Computed values

Task: estimate the HSE06 result for Sr2Sb2O7 (Imma).
Answer: calculated min. direct gap 3.67 eV and calculated energy gap including spin-orbit interaction 3.34 eV
When Sr2Sb2O7 (Imma) is measured, the optical gap is 4.3 eV (from a Tauc plot, at an unstated temperature, by diffuse reflectance, on a powder).

Q: What does HSE06 give for Sr$_6$CaZr(BO$_3$)$_6$ (R$\bar{3}$, rhombohedral)?
A: The calculated min. direct gap is 6.11 eV and the calculated energy gap including spin-orbit interaction is 6.07 eV.

Task: estimate the HSE06 result for Ag$_2$CdSiSeS$_3$ (Pc, monoclinic).
Answer: calculated min. direct gap 2.37 eV, calculated energy gap including spin-orbit interaction 2.35 eV, ρ 4.72 g/cc and energy above the convex hull of competing phases 16 meV atom⁻¹

Q: What does HSE06 give for tetragonal perovskite strontium hafnium oxide?
A: The calculated min. direct gap is 5.81 eV.
Measurements on SrHfO3 (Pnma) find a band gap of 6.1 eV (film, spectroscopic ellipsometry).

Task: estimate the HSE06 result for Ag8GeS6 (Pna21).
Answer: calculated min. direct gap 1.53 eV, calculated energy gap including spin-orbit interaction 1.52 eV, ρ 6.05 g/cc and energy above the convex hull of competing phases -17 meV atom⁻¹
When Ag8GeS6 (Pna21) is measured, the band gap is 1.39 eV (single crystal, photocurrent quantum yield spectra), the band gap is 1.4 eV (single crystal) and the density is 6.32 g/cm³ (argyrodite).

Q: What does r2SCANh give for Zr$_3$WN$_6$ (Iba2, orthorhombic)?
A: The calculated min. direct gap is 2.47 eV, the calculated energy gap including spin-orbit interaction is 2.43 eV, the ρ is 7.12 g/cc and the energy above the convex hull of competing phases is 24 meV atom⁻¹.

Task: estimate the HSE06 result for Ge$_2$Te$_3$ (P$\bar{3}$, trigonal).
Answer: calculated min. direct gap 1.99 eV and calculated energy gap including spin-orbit interaction 1.87 eV

Q: What does HSE06 give for PtSnSe (P213)?
A: The calculated min. direct gap is 1.12 eV and the calculated energy gap including spin-orbit interaction is 0.79 eV.

Task: estimate the r2SCAN0 result for BaSr(O$_2$)$_2$ (C2/m, monoclinic).
Answer: calculated min. direct gap 5.30 eV, ρ 5.27 g/cc and energy above the convex hull of competing phases 37 meV atom⁻¹

Task: estimate the HSE06 result for Ag$_2$HgGeTe$_4$ (I$\bar{4}$, tetragonal).
Answer: calculated min. direct gap 0.54 eV and calculated energy gap including spin-orbit interaction 0.27 eV

Task: estimate the HSE06 result for alpha-MnMoO4-type chromium orthovanadate.
Answer: calculated min. direct gap 3.86 eV, ρ 3.95 g/cc and energy above the convex hull of competing phases 22 meV atom⁻¹

Task: estimate the HSE06 result for GdTa3O9 (Pnma).
Answer: calculated min. direct gap 4.32 eV and calculated energy gap including spin-orbit interaction 4.28 eV

Q: What does HSE06 give for BaLaCuS$_3$ (Pnma, orthorhombic)?
A: The calculated min. direct gap is 1.90 eV and the calculated energy gap including spin-orbit interaction is 1.89 eV.

Q: What does HSE06+D3 give for Sb$_3$AsTe$_6$ (P2$_1$/m, monoclinic)?
A: The calculated min. direct gap is 0.46 eV, the calculated energy gap including spin-orbit interaction is 0.26 eV, the ρ is 6.51 g/cc and the energy above the convex hull of competing phases is 66 meV atom⁻¹.

Q: What does HSE06 give for Ho$_2$CdS$_4$ spinel (remark: 4f levels left out)?
A: The calculated min. direct gap is 2.07 eV and the calculated energy gap including spin-orbit interaction is 2.02 eV.

Q: What does r2SCANh give for SrBiO$_3$ (P2$_1$/c, monoclinic)?
A: The calculated min. direct gap is 2.16 eV, the ρ is 7.46 g/cc and the energy above the convex hull of competing phases is 4 meV atom⁻¹.

Q: What does HSE06 give for beta-thorium orthosilicate?
A: The calculated min. direct gap is 7.08 eV, the ρ is 7.25 g/cc and the energy above the convex hull of competing phases is 28 meV atom⁻¹.
Measurements on it find a density of 7.1 g/cm³ (huttonite (monazite group), natural mineral).

Q: What does HSE06 give for Zn4Ta2O9 (P-3c1)?
A: The calculated min. direct gap is 4.87 eV and the calculated energy gap including spin-orbit interaction is 4.77 eV.

Task: estimate the HSE06 result for bixbyite gallia.
Answer: calculated min. direct gap 4.45 eV, calculated energy gap including spin-orbit interaction 4.33 eV, ρ 6.27 g/cc and energy above the convex hull of competing phases 40 meV atom⁻¹
Experimentally, Ga2O3 (beta (monoclinic), C2/m) has a band gap of 4.7 eV (XPS O 1s energy loss). Experimentally, Ga2O3 (corundum, R-3c) has a density of 6.44 g/cm³ (calculated from unit cell). Experimentally, Ga2O3 (β, C2/m) has a smallest direct gap of 4.9 eV (ARPES).

Q: What does HSE06 give for LuTiTaO$_6$ (P2$_1$/c, monoclinic)?
A: The calculated min. direct gap is 5.19 eV.

Q: What does HSE06 give for BaEuZr$_2$O$_6$ (P4/mmm, tetragonal)?
A: The calculated min. direct gap is 2.44 eV, the ρ is 6.53 g/cc and the energy above the convex hull of competing phases is 27 meV atom⁻¹.

Task: estimate the HSE06 result for yttrium monoaluminate (Pnma, orthorhombic).
Answer: calculated min. direct gap 7.37 eV

Q: What does HSE06 give for Bi$_2$WO$_4$(TeO$_3$)$_2$ (C2/c, monoclinic)?
A: The calculated min. direct gap is 4.03 eV.

Task: estimate the HSE06 result for Cs2KGaF6 (Fm-3m).
Answer: calculated min. direct gap 8.86 eV